| crystal | space group | case | functional | remark | highest Γ-point phonon frequency [1/cm] | expt. |
|---|---|---|---|---|---|---|
| SrCaCo4Ge4 | Cmmm | - | GGA-PBEsol | without LO-TO splitting | 302 | - |
| LiFeSeS | I212121 | - | SevenNet-l3i5 (machine-learned potential) | not the ground state; without LO-TO splitting | 332 | - |
| CdPb2Sn3Te6 | C2/m, no. 12 | - | PET-MAD-S 1.6 (machine-learned potential) | without LO-TO splitting | 112 | - |
| TaV2MoO6 | R3 | - | GGA-PBEsol | doubtful: it relaxed to a cell whose proportions differ from the given one's by over 8%; without LO-TO splitting | 662 | - |
| CaHf2O6Zn | Imm2, no. 44 | - | GGA-PBEsol | without LO-TO splitting | 792 | - |
| OPoSr2 | P4/nmm, no. 129 | - | PET-MAD-S 1.6 (machine-learned potential) | without LO-TO splitting | 392 | - |
| As2S5SeSn3 | P1, no. 1 | - | PET-OMAD-S (machine-learned potential) | without LO-TO splitting | 340 | - |
| Ga3AlAs2Sb2 | R3m | +1% uniaxial strain along [1-100] | MACE-MPA-0 (machine-learned potential) | without LO-TO splitting | 333 | - |
| N3Ta2Ti | Cm, no. 8 | - | PET-OMAD-S (machine-learned potential) | without LO-TO splitting | 615 | - |
| germanium(IV) sulfide | P3121, no. 152 | -1.5% biaxial strain in the (0001) plane | GGA-PBEsol | without LO-TO splitting | 397 | - |
| Ti4NiAu | P4/mmm | - | GGA-PBEsol | without LO-TO splitting | 318 | - |
| cubic perovskite SrFeO3 | Pm-3m | +3% uniaxial strain along [001] | r²SCAN | without LO-TO splitting | 543 | unstrained SrFeO3 (cubic perovskite, Pm-3m): highest zone-centre phonon = 559 cm⁻¹ (300 K, far-infrared ellipsometry) |
| Sn4S5Te3 | P3m1 | - | rVV10 | without LO-TO splitting | 294 | - |
| Au2BaHfSSe3 | P1, no. 1 | on the lattice of BaAg2HfSe3S | r²SCAN | without LO-TO splitting | 347 | - |
| Al2CuIr | P-6m2, no. 187 | - | MACE-MPA-0 (machine-learned potential) | without LO-TO splitting | 307 | - |
| Hf3OZr | Pm-3m, no. 221 | - | BEEF-vdW | without LO-TO splitting | 425 | - |